First-principles data

Task: estimate the DFT-PBEsol result for L10 InMg(1 1 0) surface (4.6 Å film).
Answer: calculated E_gap 0.00 eV

Task: estimate the DFT-PBEsol result for GaScY2N4(11-20) surface (space group No. 160) (8.2 Å film).
Answer: calculated E_gap 0.63 eV

Task: estimate the HSE06@PBE result for WMoSeTe2S (space group P3m1).
Answer: calculated E_gap 0.94 eV

Q: What does GLLB-SC give for zinc-blende gallium(III) phosphide(1 1 0) surface (space group No. 216) (15.6 Å film)?
A: The calculated E_gap is 2.14 eV.
As measured, bulk GaP (F-43m) has a band gap of 2.35 eV (an indirect gap, at 1.3 K).

Q: What does HSE06@PBE give for the (0 0 1) facet of baddeleyite (zirconium oxide) (7.8 Å film)?
A: The calculated E_gap is 5.82 eV.
In the lab, bulk ZrO2 (P21/c) shows a band gap of 5.5 eV.

Q: What does PBE0@PBE give for GaAl2As3(11-20) surface (space group No. 156) (6.0 Å film)?
A: The calculated E_gap is 1.51 eV.

Task: estimate the DFT (LDA) result for a sheet of CdZnCl4 (space group C2/m) (1 layer).
Answer: calculated E_gap 3.83 eV

Q: What does WC give for MgNa2SeS (space group No. 24)?
A: The calculated E_gap is 2.44 eV.

Task: estimate the r2SCAN+rVV10 result for a (100) slab of titania (about 9 Å thick).
Answer: calculated E_gap 2.79 eV

Q: What does r2SCAN+rVV10 give for CoFeB2(0 1 0) surface (space group No. 38) (7.2 Å film)?
A: The calculated E_gap is 0.00 eV.

Q: What does PBEsol+D3(BJ) give for ordered Al0.5In0.5N (space group No. 156)?
A: The calculated E_gap is 0.83 eV.
When Al0.5In0.5N (alloy, wurtzite, P63mc) is measured, the optical gap is 2.56 eV (film, sputtered on sapphire, degenerate n-type 10^20-10^21 cm-3, Burstein-Moss shifted).

Task: estimate the DFT-PBE result for a (001) slab of indium(III) phosphide (about 14 Å thick, with Ga for the outermost In).
Answer: calculated E_gap 0.00 eV

Q: What does DFT-PBEsol give for TaHf2C3(1 0 0) surface (space group No. 12) (6.8 Å film)?
A: The calculated E_gap is 0.00 eV.

Task: estimate the HSE06+D3(BJ) result for AlGaPSb(11-20) surface (space group No. 156) (4.1 Å film).
Answer: calculated E_gap 2.26 eV

Task: estimate the rev-vdW-DF2 result for a 2D form of ordered MoTe1.5S0.5 (space group No. 8) (2 layers).
Answer: calculated E_gap 0.67 eV

Q: What does GFN1-xTB (tight binding) give for ordered Si0.5Ge0.5 (space group No. 1)?
A: The calculated E_gap is 0.00 eV.
Measurements on Si0.5Ge0.5 (alloy, amorphous) find an optical gap of 1.45 eV (film, hydrogenated a-Si,Ge:H, about 50 at.% Ge, glow discharge, Tauc plot).

Task: estimate the RPBE result for B1 tantalum monocarbide(0 0 1) surface (13.4 Å film).
Answer: calculated E_gap 0.00 eV

Task: estimate the HSE06@PBE result for potassium bismuth disulfide(11-20) surface (space group No. 166) (4.2 Å film).
Answer: calculated E_gap 3.10 eV
In experiments on bulk KBiS2 (R-3m), the band gap is 1.55 eV (powder, diffuse reflectance).

Task: estimate the LDA (VWN) result for a 2D form of tungsten disulphide (space group No. 194) (1 layer).
Answer: calculated E_gap 1.91 eV
In the lab, WS2 (2H, P63/mmc) shows an optical gap of 1.99 eV (monolayer, film, photoluminescence).

Task: estimate the DFT-HSE06 result for high quartz (silicon dioxide).
Answer: calculated E_gap 7.43 eV
Experiment gives SiO2 (phase not stated) a band gap of 9.0 eV (indirect).

Q: What does SCAN give for chalcopyrite CuGaS2 (space group I-42d)?
A: The calculated E_gap is 1.21 eV.
In experiments on it, the band gap is 2.4 eV (chalcopyrite, direct).

Task: estimate the HSE03 result for zinc-blende aluminium arsenide.
Answer: calculated E_gap 1.99 eV
When it is measured, the band gap is 2.2 eV (298 K).

Task: estimate the PBE+D3(BJ) result for In4CuAg (space group No. 97).
Answer: calculated E_gap 0.00 eV

Task: estimate the DFT-PBEsol result for Nowotny–Juza lithium zinc phosphide.
Answer: calculated E_gap 1.15 eV
In experiments on LiZnP (F-43m), the band gap is 2.04 eV (optical measurement at room temperature).

Task: estimate the DFT-PBE result for CoLiF4 (space group No. 14) (remark: not the ground state).
Answer: calculated E_gap 0.23 eV

Task: estimate the DFT-PBEsol result for ZnSnPAs (space group R3m).
Answer: calculated E_gap 0.00 eV

Task: estimate the DFT-r2SCAN result for the (110) surface of Fe3Co2Pt (space group P4/mmm) (3.9 Å film).
Answer: calculated E_gap 0.00 eV

Task: estimate the DFT-HSE06 result for the (11-20) surface of InGaAs2 (space group P3m1) (8.3 Å film).
Answer: calculated E_gap 1.89 eV
In experiments on bulk Ga0.5In0.5As (alloy, F-43m), the band gap is 0.75 eV.

Q: What does DFT-r2SCAN give for Sc2OSeTe(11-20) surface (space group No. 160) (3.7 Å film)?
A: The calculated E_gap is 1.76 eV.

Q: What does DFT-PBEsol give for the (100) surface of YTaO4 (space group P21) (15.3 Å film)?
A: The calculated E_gap is 2.85 eV.
Experimentally, bulk YTaO4 (phase not stated) has an optical gap of 5.0 eV (luminescence excitation spectrum).

Task: estimate the DFT-PBE result for GaInNAs(11-20) surface (space group No. 156) (3.8 Å film).
Answer: calculated E_gap 1.67 eV

Task: estimate the DFT-HSE06 result for a sheet of α-SnS (space group Pnma) (3 layers).
Answer: calculated E_gap 1.72 eV
In experiments on SnS (Pnma), the optical gap is 1.41 eV (film, 4 layers, 1.8 nm, optical absorbance).